DFT results

DFT-PBEsol predicts that Mg2Ru2O7 in Fd-3m has a density of states within about 0.4 eV of the Fermi level of 0.651 states/eV per atom. DFT-HSE06 predicts that Al3B5P5As3 in P3m1 has a theoretical band gap of 0.34 eV. DFT-HSE06 gives Pb$_4$Sn$_3$Te$_7$ in R3m (-1.2% biaxial strain in the (0001) plane) a theoretical band gap of 0.51 eV. DFT-HSE06 predicts that CaNiCl6 in R-3 (remark: doubtful: two programs disagree under PBEsol) has a Poisson's ratio (Hill average) of 0.278. DFT-r2SCAN gives W$_2$Ru$_3$Ni in Cm a shortest distance from Ni to its first shell of neighbours of 2.620 Å and a longest distance from Ni to its first shell of neighbours of 2.804 Å. DFT-PBEsol predicts that B6NP4As in P3m1 has a bulk modulus of 175 GPa. vdW-DF2 predicts that PbLaBiZrO$_6$ in R3 has a hole mass (harmonic mean over directions) of 2.557 m_e and a median energy of the optical transitions of 5.694 eV. TM gives Ca$_2$ScBiO$_6$ in Fm-3m a volume of 13.8 Å³/atom. rVV10 gives Pt$_2$VS$_6$ in C2/m a net moment of 0.11 μB/atom. DFT (LDA) predicts that TiCoSi in Pnma (at 2 GPa) has a density of states within about 0.4 eV of the Fermi level of 0.759 states/eV per atom. PBEsol+SOC gives Fe$_2$CoGe in F-43m a density of states within about 0.2 eV of the Fermi level of 0.487 states/eV per atom, a largest spin moment on one atom of 2.619 μB and a largest orbital moment on one atom, in size of 0.051 μB. OFR2 gives Au$_3$InBi in P3m1 (+3% biaxial strain in the (0001) plane) a volume of 23.1 Å³/atom. PET-MAD-S 1.6 (machine-learned potential) gives Sn$_4$SeS$_3$ in P-1 (remark: doubtful: it includes the strain energy of another functional's geometry) an energy relative to the Cm order with 50% unlike pairs of -0.222 meV/atom. HISS+SOC predicts that V$_3$Ge in Cmcm has a volume of 13.0 Å³/atom. Experimentally, V3Ge (Pm-3n) has a volume of 13.61 Å³/atom (diffraction). DFT-HSE06 gives Co$_3$FeNi$_4$ in Cm (remark: doubtful: it includes the strain energy of another functional's geometry) an energy of formation of -0.11 eV/atom. WC gives PbAgTeF in P4/nmm a mean electron mass of 0.26 m_e. rVV10 gives CIN in Pmmn an energy of formation of 0.32 eV/atom. Experiment gives CIN (R3m) a formation enthalpy of 39.71 kcal/mol (298 K). r²SCAN+D3(BJ) predicts that MoS$_2$ in R-3m has a density of states within about 0.2 eV of the Fermi level of 0.410 states/eV per atom, a mean Fermi velocity of 3.953 10⁵ m/s, a shear modulus (Hill average) of 40.62 GPa, a Young's modulus (Hill average) of 95.47 GPa, an elastic constant C11 of 174.4 GPa and an elastic constant C12 of -2.13 GPa. Measurements on MoS2 (phase not stated) find a Young's modulus of 270 GPa (single and few-layer). r²SCAN+rVV10 predicts that C$_5$H$_6$N$_2$O$_5$ in P-1 (-2.4% biaxial strain in the (001) plane) has a volume of 8.5 Å³/atom. Experimentally, unstrained C5H6N2O5 (P-1) has a volume of 9.51 Å³/atom (298 K, diffraction). MS-B86bl gives VFe$_3$ in Pm-3n (remark: doubtful) a density of states within about 0.2 eV of the Fermi level of 0.634 states/eV per atom, a spin polarisation near the Fermi level of 1.42 % and a largest spin moment on one atom of 2.339 μB. DFT-PBEsol gives LaYScAlO$_6$ in R3 (+0.8% biaxial strain in the (0001) plane) a lattice constant a of 5.553 Å, a lattice constant c of 13.21 Å, a density of 5.590 g/cm³, a mean distance to the nearest neighbour of 2.015 Å, a shortest distance from Al to its first shell of neighbours of 1.915 Å and a longest distance from Al to its first shell of neighbours of 1.931 Å. DFT-r2SCAN gives RuP in Pnma (at 4 GPa) a lattice constant a of 5.495 Å, a lattice constant b of 3.144 Å, a lattice constant c of 6.122 Å, a density of 8.292 g/cm³, a mean distance to the nearest neighbour of 2.325 Å and a shortest distance from P to its first shell of neighbours of 2.325 Å. In experiments on RuP (Pnma) at ambient pressure, the density is 8.194 g/cm³ (x-ray). In experiments on RuP (orthorhombic Pnma), a = 5.524, c = 6.128 Å (300 K, powder XRD, on the paper's own axes). DFT-PBEsol gives quaternary Heusler CrFeCoGe a Poisson's ratio (Hill average) of 0.373. vdW-DF2 gives PtAg in Pm-3m a density of states within about 0.2 eV of the Fermi level of 1.213 states/eV per atom and a mean Fermi velocity of 2.931 10⁵ m/s. DFT-r2SCAN predicts that KCu$_4$S$_3$ in P4/mmm (-2% biaxial strain in the (001) plane) has a density of states within about 0.2 eV of the Fermi level of 0.440 states/eV per atom. DFT-r2SCAN gives Ba$_2$ScBiSn$_2$O$_9$ in Cmmm a median energy of the optical transitions of 7.106 eV. DFT-r2SCAN predicts that Mg2STe in Pmc21 has a shear modulus (Hill average) of 16.29 GPa, a Young's modulus (Hill average) of 43.83 GPa, a Poisson's ratio (Hill average) of 0.346, a longitudinal speed of sound in a polycrystal of 4.697 km/s and a transverse speed of sound in a polycrystal of 2.282 km/s. DFT-HSE06 predicts that Hg$_3$Be$_2$S$_5$ in R3m (-3% uniaxial strain along [0001], other dimensions held) has a theoretical smallest direct gap of 1.254 eV. DFT-HSE06 predicts that InGa$_3$Sb$_2$As$_2$ in P3m1 (+1.2% uniaxial strain along [1-100]) has a theoretical band gap of 0.00 eV. DFT-PBEsol gives CuCd2AlTe4 in I-42m an elastic constant C13 of 41.45 GPa, an elastic constant C33 of 65.73 GPa, an elastic constant C44 of 25.24 GPa, a Poisson's ratio (Hill average) of 0.331, a longitudinal speed of sound in a polycrystal of 3.608 km/s and a transverse speed of sound in a polycrystal of 1.815 km/s. DFT-PBEsol gives Ta$_3$VMn$_4$Co$_8$ in Pm-3m (+0.5% biaxial strain in the (111) plane) a net moment of 1.44 μB/atom. DFT-r2SCAN gives L12 Pt3Ag in Pm-3m a mean Fermi velocity of 4.352 10⁵ m/s.